First-principles data

Q: What does DD-r2SCANH with spin-orbit coupling give for Tl2HfF6 in No. 15?
A: The calculated E_gap is 5.76 eV.

Q: What does GW (G₀W₀@HSE06) give for SrCaPb in No. 216 (start: HSE06)?
A: The calculated E_gap is 1.29 eV.

Q: What does r2SCANh give for scheelite-type BaMoO4 in I41/a?
A: The calculated E_gap is 5.43 eV.
Measurements on it find an optical gap of 4.47 eV (scheelite, powder, ball-milled 30 min at 850 rpm, crystallite size 27 nm, UV-Vis absorption).

Q: What does HSEsol give for NaAgAl2S4 in No. 82?
A: The calculated E_gap is 3.52 eV.

Q: What does an optimally tuned hybrid give for KLiMg2H6 in No. 162?
A: The calculated E_gap is 6.35 eV.

Q: What does r²SCAN give for CaGa2Bi2 in No. 166?
A: The calculated E_gap is 0.00 eV.

Q: What does r2SCAN+U give for Na3Co5O10 in No. 8?
A: The calculated E_gap is 1.22 eV.

Task: estimate the PBE result for Sr3Al2Ge2 in No. 71.
Answer: calculated E_gap 0.00 eV

Q: What does HSE06 give for Cs2SiBr6 in No. 225?
A: The calculated E_gap is 2.71 eV.

Q: What does r2SCAN+rVV10 give for Mg(ClO4)2 in R-3?
A: The calculated E_gap is 6.79 eV.

Task: estimate the HSE06 result for MgBeSe2 in No. 122.
Answer: calculated E_gap 3.65 eV

Task: estimate the r²SCAN result for BaAlH3 in No. 63.
Answer: calculated E_gap 0.93 eV

Task: estimate the HSE06 result for KCu3S2 in No. 12.
Answer: calculated E_gap 1.56 eV
Experiment gives KCu3S2 (C2/m) a band gap of 1.46 eV (powder, UV-vis absorption).

Task: estimate the r2SCAN+D4 result for GeAs in No. 12.
Answer: calculated E_gap 0.00 eV
Measurements on it find a band gap of 0.8 eV (monoclinic layered, single crystal, 77 K, scanning tunnelling spectroscopy).

Q: What does HSE06 give for KLaS2 in No. 166?
A: The calculated E_gap is 3.49 eV.
Experiment gives KLaS2 (R-3m) a band gap of 3.82 eV (doped, band edge in photoluminescence excitation).

Task: estimate the r2SCANh result for Na2GeOSe2 in No. 36.
Answer: calculated E_gap 2.85 eV

Task: estimate the r²SCAN result for Mg2GaB2 in R-3m.
Answer: calculated E_gap 0.00 eV

Task: estimate the HSE06 result for SOCl2 in P-1.
Answer: calculated E_gap 4.51 eV

Q: What does HSE06 give for Cu2ZnGeSe4 in No. 112?
A: The calculated E_gap is 1.04 eV.
When Cu2ZnGeSe4 (phase not stated) is measured, the band gap is 1.6 eV (direct).

Task: estimate the HSE06 result for RbCdTl2P3 in No. 131.
Answer: calculated E_gap 0.00 eV

Task: estimate the HSE06 result for TlBr2 in No. 121.
Answer: calculated E_gap 2.46 eV

Q: What does HSE06 give for CdTeO4 in No. 109?
A: The calculated E_gap is 0.69 eV.

Q: What does r²SCAN give for Co5N in I4/m?
A: The calculated E_gap is 0.00 eV.

Task: estimate the r2SCAN+rVV10 result for CsGdHgS3 in No. 63.
Answer: calculated E_gap 2.41 eV

Task: estimate the r²SCAN result for Mg2CoH5 in I4mm.
Answer: calculated E_gap 0.19 eV
In the lab, Mg2CoH5 (P4/nmm) shows a band gap of 2.0 eV (empty Mg p-states to valence band edge, X-ray absorption and emission).

Task: estimate the HSE06 result for Ba4Lu2Ti2O11 in No. 155.
Answer: calculated E_gap 5.65 eV

Task: estimate the r2SCAN+rVV10 result for rhombohedral perovskite BiAlO3.
Answer: calculated E_gap 3.38 eV

Q: What does r²SCAN give for CsRu(PO4)2 in No. 147?
A: The calculated E_gap is 0.90 eV.

Task: estimate the HSE06 result for orthorhombic BaF2.
Answer: calculated E_gap 9.14 eV
When BaF2 (Fm-3m) is measured, the band gap is 10.6 eV (probably a direct gap, at 298 K, by two-photon absorption).

Task: estimate the r²SCAN result for CaNiO2 in No. 166.
Answer: calculated E_gap 2.94 eV

Task: estimate the HSE06 result for K2Te in P63/mmc.
Answer: calculated E_gap 2.24 eV

Q: What does r²SCAN give for Sc6NpO12 in No. 148?
A: The calculated E_gap is 2.22 eV.